Simulation summary

1. half-Heusler MgPtSn: PET-OMAD-S (machine-learned potential) volume 20.6 Å3/atom
2. BaSi2 (space group I41/amd): PBEsol volume 24.6 Å3/atom; vs experiment: BaSi2 (P-3m1): volume 25.20 Å³/atom (diffraction)
3. cubic calcium zinc germanide (CaZnGe) (space group #216): HSE12 volume 22.0 Å3/atom
4. tetragonal Pt4Ag intermetallic (space group #87): PBEsol volume 15.3 Å3/atom